First-principles data

Calculations on Ta3V3C (Fd-3m) with PBEsol, Reuss's bound at 300 K yield a Reuss-averaged bulk modulus at room temperature (PBEsol) of 231.4 GPa.

With r2SCAN+U, we obtain for monoclinic Cr₂P₂O₇ (chromium(II) diphosphate) (C2/c) an enthalpy of formation of -2.33 eV/atom.

With r2SCAN+rVV10, we obtain for the (1 0 -3) monoclinic Bi₃In₄ surface (P2₁/m) an E_vac − EF of 4.22 eV.

With r2SCAN+rVV10, we obtain for cubic BKMgO₃ (P2₁3) a magnetic moment of 0.00 μB per atom.

With r2SCAN, of the electrons alone, at long wavelengths, we obtain for triclinic BaHfLa₇O₂₄Y₇ (P1) a RI of 2.061 and a n_max − n_min of 0.052.

In experiments on Fe3Pd (Pm-3m), the volume is 13.91 Å³/atom (diffraction). Calculations on Fe3Pd (Fm-3m) with r²SCAN yield an average volume per atom of 12.9 Å³ per atom.

With r2SCAN+rVV10, we obtain for hexagonal Bi₃Nd₅ (P6₃/mcm) a bulk elastic modulus of 61 GPa.

Calculations on the (0 3 1) orthorhombic CoNi₂Si₆ surface (Cmcm) (no spin) with PBEsol yield an E_vac − EF of 4.92 eV.